L12-ordered Fe3Pt | r²SCAN | average volume per atom: 13 A^3/atom; vs expt.: volume 14.49 Å³/atom (diffraction)
cubic CoFe (Pm-3m) | EAM (force field) | average volume per atom: 11 A^3/atom; vs expt.: volume 11.66 Å³/atom (diffraction)
monoclinic NbWS4 (P21/c), at 5 GPa | PET-OMat-S (machine-learned potential) | average volume per atom: 18 A^3/atom
vacancy-ordered double perovskite Rb2WCl6, -2% biaxial strain in the (111) plane | revPBE | average volume per atom: 31 A^3/atom; vs expt.: unstrained Rb2WCl6 (Fm-3m): volume 27.42 Å³/atom (293 K, diffraction)
Si2CGe (R3m), -0.8% biaxial strain in the (0001) plane | GGA-PBE | average volume per atom: 15 A^3/atom
orthorhombic InHgO (Cmme) | GGA-PBEsol | average volume per atom: 20 A^3/atom
orthorhombic TaNb2CN2 (Immm) | DFT-LDA | average volume per atom: 11 A^3/atom
monoclinic HfZr2TiO8 (Cm) | PET-OMat-S+D3(BJ) (machine-learned potential) | average volume per atom: 14 A^3/atom
WMoN2 (P-3m1), -1% biaxial strain in the (10-10) plane | MACE-MPA-0 (machine-learned potential) | average volume per atom: 10 A^3/atom
BaSr2PAs (P4mm) | GGA-PBE | average volume per atom: 42 A^3/atom
monoclinic CdZn3Se2Te2 (Pm), at 1.5 GPa | GGA-PBEsol | average volume per atom: 26 A^3/atom
hexagonal GaBC (P-6m2) | GGA-PBE | average volume per atom: 11 A^3/atom
BaSrTi2O6 (Fm-3m) | GGA-PBEsol | average volume per atom: 12 A^3/atom
tetragonal MgCdPb2O4 (P4mm) | DFT-LDA | average volume per atom: 17 A^3/atom
monoclinic YSc2InN4 (P2/m) | PET-OMat-S (machine-learned potential) | average volume per atom: 13 A^3/atom
orthorhombic ZrNb2Co2Pd7 (Pmmn) | GGA-PBE | average volume per atom: 15 A^3/atom
hcp Cu (P63/mmc), -0.8% biaxial strain in the (0001) plane | GFN1-xTB (tight binding) | average volume per atom: 14 A^3/atom; vs expt.: unstrained Cu (Fm-3m): volume 11.60 Å³/atom (diffraction)
trigonal LaAgOS (P3m1), -0.8% biaxial strain in the (0001) plane | GGA-PBE | average volume per atom: 22 A^3/atom; vs expt.: unstrained LaAgOS (P4/nmm): volume 18.74 Å³/atom (diffraction)
tetragonal AgCuSn (I4/mmm) | PET-OMAD-S (machine-learned potential) | average volume per atom: 18 A^3/atom
orthorhombic SrCaC2O6 (Pmc21), +2.25% biaxial strain in the (001) plane | r²SCAN | average volume per atom: 13 A^3/atom; vs expt.: unstrained SrCaC2O6 (Pmc21): volume 12.24 Å³/atom (diffraction)
trigonal Al4TeSe2S (P3m1) | SevenNet-l3i5+D3(BJ) (machine-learned potential) | average volume per atom: 26 A^3/atom
hexagonal TaN (P63/mmc) | PET-OMAD-S (machine-learned potential) | average volume per atom: 11 A^3/atom; vs expt.: volume 9.89 Å³/atom (diffraction)
tetragonal K2TaNbO6 (P4/mmm) | GGA-PBEsol | average volume per atom: 13 A^3/atom
cubic GeRuSi (F-43m) | SevenNet-l3i5 (machine-learned potential) | average volume per atom: 16 A^3/atom
Mo3W5N8 (C2/m), +1.2% uniaxial strain along [001] | GGA-PBE | average volume per atom: 10 A^3/atom
orthorhombic CsO (Immm), +2% biaxial strain in the (100) plane | PET-MAD-S 1.6 (machine-learned potential) | average volume per atom: 27 A^3/atom; vs expt.: unstrained CsO (Immm): volume 26.11 Å³/atom (diffraction)
orthorhombic GaAlN2 (Pmn21) | GGA-PBE | average volume per atom: 11 A^3/atom
Ba3Ti2SnO9 (Pmm2) | GGA-PBE | average volume per atom: 14 A^3/atom
monoclinic K2SnCl6 | MACE-MPA-0 (machine-learned potential) | average volume per atom: 31 A^3/atom; vs expt.: K2SnCl6 (P4/mnc): volume 27.61 Å³/atom (diffraction)
β-BeO, -1% biaxial strain in the (001) plane | GGA-PBEsol | average volume per atom: 7 A^3/atom; vs expt.: unstrained BeO (P42/mnm): volume 6.97 Å³/atom (diffraction)
cubic GaP, -2% biaxial strain in the (001) plane | PBEsol+D3(BJ) | average volume per atom: 20 A^3/atom; vs expt.: unstrained GaP (F-43m): volume 20.24 Å³/atom (diffraction)
tetragonal Zn2SSe (P-4m2), +2% biaxial strain in the (001) plane | CHGNet 0.3.0 (machine-learned potential) | average volume per atom: 22 A^3/atom